DFT results

rev-vdW-DF2 gives TaWN₂ in Pmm2, no. 25 ((100) in-plane biaxial strain of +1.5%) a volume of 11 Å³/atom.

PET-OMAD-S (machine-learned potential) predicts that IrSi₂ in Fm3̄m, no. 225 has a volume of 15 Å³/atom.

DFT-LDA predicts that WC-type molybdenum mononitride has a volume of 10 Å³/atom. Measurements on MoN (P63mc) find a volume of 10.01 Å³/atom (diffraction).

SevenNet-0+D3(BJ) (machine-learned potential) gives ordered ZnSe₀.₂₅S₀.₇₅ in P4̄3m, no. 215 a volume of 20 Å³/atom.

AM05 predicts that CuO in P42/mmc has a volume of 11 Å³/atom. As measured, CuO (C2/c) has a volume of 10.13 Å³/atom (diffraction).

PET-MAD-S 1.6 (machine-learned potential) gives simple cubic elemental antimony a volume of 29 Å³/atom. In the lab, it shows a volume of 31.55 Å³/atom (diffraction).

DFT-LDA predicts that rock-salt aluminium arsenide has a volume of 18 Å³/atom. Experiment gives AlAs (F-43m) a volume of 22.67 Å³/atom (diffraction).

MACE-MPA-0+D3(BJ) (machine-learned potential) predicts that PbBi2TiO6 in R3 has a volume of 15 Å³/atom.